DFT results

SnMgS₂ (space group P4mm) | TASK | calculated lowest direct bandgap 1.979 eV
La₂Ag₂ZnSn (space group Pc) | DFT-PBEsol | formation energy from the elements -0.4 eV/atom
Li₄Cl₃Br (space group C2/m) | DFT-PBEsol | average volume per atom 17 Å3/atom
ZrMoN₂ (space group R-3m) | PET-OMat-S (machine-learned potential) | compression modulus 287 GPa
trigonal Te (space group P3₁21) | PBE+D3(BJ) | a-axis lattice constant 4.298 angstrom | c lattice constant 5.955 angstrom | ρ_calc 6.673 g/cm^3 | ⟨dNN⟩ 2.907 angstrom [experiment: a = 4.457, c = 5.929 Å (hexagonal (A8), 293 K), density 6.24 g/cm³ (hexagonal-rhombohedral, 293 K)]
SiO2 (space group P6422), +1.5% uniaxial strain along [1-100] | DFT (LDA) | strain energy 1.079 meV per atom | uniaxial stress σ (positive in tension) 1.742 GPa
As2Se3, sheet, -1.6% uniaxial strain along a shortest lattice vector | DFT (LDA) | valence band maximum below the vacuum level 5.3 eV
Ti3SnS8 (space group P-4m2), at 5 GPa | DFT-PBE | average volume per atom 18 Å3/atom
Mg₄ZnO₅ (space group I4/mmm) | DFT-PBEsol | average volume per atom 9 Å3/atom
Rb₃K₃Cu₂O₂ (space group P-4m2) | DFT-PBE | average volume per atom 33 Å3/atom
HfNbCN (space group R3m), -1% uniaxial strain along [0001] | DFT-PBEsol | calculated energy gap 0.0 eV
cubic perovskite SrNbO₃, -0.75% biaxial strain in the (110) plane | DFT-PBEsol | ρ_calc 5.894 g/cm^3 | ⟨dNN⟩ 2.165 angstrom | shortest O–X distance (X in the first shell) 1.994 angstrom | longest O–neighbour distance in the first coordination sphere 2.009 angstrom | strain along the (110) plane normal 0.686 %
Cd₂Au (space group I4/mcm) | MACE-MPA-0 (machine-learned potential) | lowest zone-center optical phonon frequency (negative if imaginary) 37.43 1/cm
TaSi₃C₂Ge₂ (space group Pm), +1.6% uniaxial strain along [100] | DFT-PBE | longest C–neighbour distance in the first coordination sphere 1.891 angstrom
AsF₅ (space group I4/m) | PBE+D3(BJ) | calculated lowest direct bandgap 3.776 eV
Hf2Nb2CrN5 (space group I4/mmm), -2.4% biaxial strain in the (001) plane | DFT (r2SCAN) | density of electronic states g(E) within roughly 0.2 eV on either side of the Fermi level 0.331 states/eV per atom | spin polarisation in the vicinity of the Fermi level 13.02 % | maximum local spin moment 2.869 μ_B
Rb2AuSbI6 (space group P4/mmm) | HSE06+D3(BJ) | calculated energy gap 0.0 eV
Mo4SSe4Te3 (space group P3m1), +2% biaxial strain in the (0001) plane | r2SCAN+rVV10 | lowest zone-center optical phonon frequency (negative if imaginary) 15.93 1/cm
magnesite (MgCO₃), +3% biaxial strain in the (11-20) plane | DFT-PBE | calculated lowest direct bandgap 5.528 eV
Cd6S2Se3Te (space group P31m) | MACE-MPA-0 (machine-learned potential) | average volume per atom 30 Å3/atom
β-Si₃N₄, +2.4% biaxial strain in the (0001) plane | DFT-PBEsol | average volume per atom 11 Å3/atom [experiment: unstrained Si3N4 (P63/m): volume 10.39 Å³/atom (150 K, diffraction)]
PtTe2 (space group P-3m1) | DFT (LDA) | density of electronic states g(E) within roughly 0.2 eV on either side of the Fermi level 0.426 states/eV per atom | mean Fermi velocity ⟨vF⟩ 5.631 10⁵ m/s
L12 AgPt₃ | MACE-MPA-0 (machine-learned potential) | average volume per atom 16 Å3/atom [experiment: volume 14.83 Å³/atom (diffraction)]
PtSiCSn (space group P3m1), at 6 GPa | DFT (LDA) | calculated energy gap 0.0 eV